Simulation summary

| Formula | Space group | System | Functional | Remark | Calculated Eg (direct) [eV] | experimental value |
|---|---|---|---|---|---|---|
| tetragonal CdHgBr4 | P-4m2 | +0.75% (001) biaxial strain | GW (G₀W₀@PBE) | - | 3.132 | - |
| MgZnO2 | P-4m2 | at 8 GPa | rSCAN | - | 2.691 | MgZnO2 (alloy, P63mc): band gap = 4.5 eV (film) |
| ferroselite (FeSe2) | - | -1% (010) biaxial strain | B3LYP | - | 2.509 | - |
| orthorhombic SiO2 | Ama2 | - | HSE06@PBE | - | 7.575 | SiO2 (P42/mnm): optical gap = 8.75 eV (single crystal, 290 K, optical absorption threshold) |
| GaAlN2 | Pmn21 | -0.8% biaxial strain in the (001) plane | HSE06@PBE | - | 4.096 | - |
| rhombohedral SnGe3Te4 | R-3m | +2.4% biaxial strain in (10-10), no Poisson relaxation | DFT (PBEsol) | doubtful: the gap is so narrow that the bands may be crossed or inverted | 0.186 | - |
| cubic KLaTi2O6 | Fm-3m | with the lattice vectors of KLaHf2O6 | r2SCAN meta-GGA | - | 1.828 | - |
| monoclinic LiPS3 | C2/m | - | rev-vdW-DF2 | - | 2.069 | - |
| SnSi5Ge6 | C2 | - | HSE06 hybrid DFT | - | 1.113 | - |
| monoclinic Bi6Se2Te7 | C2/m | - | r2SCAN+D3(BJ) | - | 0.752 | - |
| PbHgSe2 | P-4m2 | - | DFT (PBE) | doubtful: the gap is so narrow that the bands may be crossed or inverted | 0.782 | - |
| Mg4SSeTe2 | Amm2 | - | PBE0 | - | 3.347 | - |